* β-FeSi₂: r²SCAN harmonic average of the effective mass of holes over crystal directions 0.258 mₑ [observed: hole mass = 0.9 m_e (multi-band fit to Udono's measured conductivity)]
* PbSnSeTe (P4/nmm): TASK 50th-percentile optical transition energy 2.304 eV
* Mg₃TiRh₄ intermetallic (P4/mmm): GGA-PBEsol DOS near EF (about ±0.2 eV) 0.385 states/eV per atom, Voigt–Reuss–Hill shear modulus 74.94 GPa, VRH Young's modulus 192.7 GPa, C11 260.1 GPa, C12 95.59 GPa, C13 106.0 GPa
* Ga₂GeO₅ (C2/c): SevenNet-0 (machine-learned potential) atomic volume 12 Å³ per atom